First-principles data

Formula; Symmetry; Theory; Result; lab value
CsBF4; P63mc; the Bethe-Salpeter equation (on r2SCAN's bands); "E_b^BSE (lowest singlet exciton) 1.969 eV; energy offset ΔE of the lowest optically bright exciton from the lowest singlet state 705 meV; total oscillator strength of the lowest bright exciton 2.02 per nm³; oscillator strength of the first bright exciton along its strongest polarization direction 6.1 per nm³; exciton singlet–triplet splitting 119.7 meV"; -
KZnAl2As3; P42/mmc; r2SCAN+rVV10; formation energy per atom -0.52 eV/atom; -
K2PtTe; Cmcm; HSE06; formation energy per atom -0.76 eV/atom; -
W2Re3Co3B4; Pm; r²SCAN; bulk elastic modulus 351 GPa; -
K2MnSiO5; P21; r2SCAN+U; computed direct band gap 2.27 eV; -
RaCd2As2; I4/mmm; HSE06; total magnetic moment per atom 0.00 μB per atom; -
MnVO3; Pna21; r2SCAN+U; "theoretical density 5.11 g/cc; E_compound − E_competing phases 57 meV/atom"; -
ThMnNi4; Cccm; r²SCAN; "theoretical density 9.98 g/cc; atomization energy per atom 4.99 eV/atom; DOS at the Fermi level 0.512 per eV per atom"; -
Rb3TaTe5; P63/m; r²SCAN; formation energy per atom -0.85 eV/atom; -
H5BNCl; Cmc21; r2SCAN+rVV10; total magnetic moment per atom 0.00 μB per atom; -
Ag2BaS2; I4/mmm; r2SCAN+rVV10; total magnetic moment per atom 0.00 μB per atom; -
GaP2H3; Cc; HSE06; computed direct band gap 3.53 eV; -
(NH4)2(I2)I2; C2/m; r2SCAN+rVV10; formation energy per atom -0.40 eV/atom; -
NiFe2O4; Pmma; r2SCAN+U; largest atomic magnetic moment 3.92 μB; NiFe2O4 (Fd-3m): ordered moment = 4.73 μB (for Fe, octahedral site, neutron diffraction)
Ti4CuAl8; Cmmm; r²SCAN; "theoretical density 3.80 g/cc; E_compound − E_competing phases 99 meV/atom; atomization energy per atom 4.30 eV/atom; DOS at the Fermi level 0.64 per eV per atom"; -
TlMn2Te2; I4/mmm; r²SCAN; "largest atomic magnetic moment 4.06 μB; magnetisation μ_0M 0.00 T; magnitude of the spin polarization at the Fermi level 0.0 %; ferromagnetic stabilization energy relative to the lowest competing magnetic order -123 meV per magnetic atom"; -
LiMg2Ge; Fm-3m; r²SCAN; formation energy per atom -0.13 eV/atom; -
Zr2CN; R-3m; PBE; formation energy per atom -1.34 eV/atom; -
MgCoSi; P4122; r²SCAN; cell volume per atom 13.4 Å3/atom; -
Mn5Co2GaC; I4mm; r²SCAN; total magnetic moment per atom 0.67 μB per atom; -
AgLaSe; P4/nmm; r²SCAN; "theoretical density 6.88 g/cc; E_compound − E_competing phases 185 meV/atom; atomization energy per atom 4.43 eV/atom; DOS at the Fermi level 0.29 per eV per atom"; -
BeCoTe2O6; P21; r2SCAN+U; "largest atomic magnetic moment 2.53 μB; magnetisation μ_0M 0.00 T; ferromagnetic stabilization energy relative to the lowest competing magnetic order -8 meV per magnetic atom"; -
Rb2HfZr3O9; R3m; r²SCAN; computed E_g 4.03 eV; -
chalcopyrite ZnSnN2; I-42d; r²SCAN; formation energy per atom -0.08 eV/atom; -
RbLuO2; R-3m; PBE; cell volume per atom 16.7 Å3/atom; volume = 15.98 Å³/atom (diffraction)
Yb2YF7; C2/c; r2SCANh; "computed direct band gap 1.93 eV; theoretical density 7.53 g/cc; E_compound − E_competing phases 21 meV/atom"; -
CsAgS; P213; HSE06; computed E_g 2.12 eV; -
SrP2O4F4; P4/nbm; r2SCAN+rVV10; cell volume per atom 14.2 Å3/atom; -
CuMnO2; P42/mmc; r2SCAN+U; "theoretical density 5.20 g/cc; E_compound − E_competing phases 169 meV/atom"; CuMnO2 (crednerite, C2/m): density = 5.49 g/cm³ (calculated from cell)
ZnNiO2; P4/mmm; r2SCAN+U; cell volume per atom 9.4 Å3/atom; -
SrPdSb; Pnma; r2SCAN+rVV10; cell volume per atom 24.5 Å3/atom; -
C2HO2NS2; P-1; r2SCAN+D4; cell volume per atom 13.7 Å3/atom; -